formula & symmetry & system & functional & cell volume per atom [Å³/atom] & expt. \\
\hline
Ag$_2$ZnGeSe$_2$Te$_2$ & #5 & - & HSE06 & 27.9 & - \\
Mg$_2$CdZnTe$_4$ & #82 & - & r²SCAN & 32.8 & - \\
cadmium stannate & #55 & - & HISS & 12.4 & volume 12.51 Å³/atom (diffraction) \\
SrZn$_2$Bi$_2$ & #12 & - & HSE06 & 29.5 & - \\
Cu$_4$As & #87 & [110] axis strained uniaxially by -1.2% & PBEsol & 12.3 & - \\
TiVRu$_2$Si$_4$ & #123 & - & r²SCAN & 13.0 & - \\
TaGe & #62 & - & SevenNet-l3i5 (machine-learned potential) & 16.7 & - \\
InAl$_4$PSb$_4$ & #160 & - & MACE-MPA-0 (machine-learned potential) & 28.9 & - \\
InGa$_2$Sb$_3$ & #25 & - & PET-MAD-S 1.6 (machine-learned potential) & 30.9 & - \\
TlAlMo2O8 & P-3m1 & - & r²SCAN & 16.5 & - \\
MgHf2Ir3 & P4/mmm & - & r2SCAN+D3(BJ)-ATM & 16.5 & - \\
BaPdZn2 & R-3m & - & vdW-DF-cx & 23.1 & - \\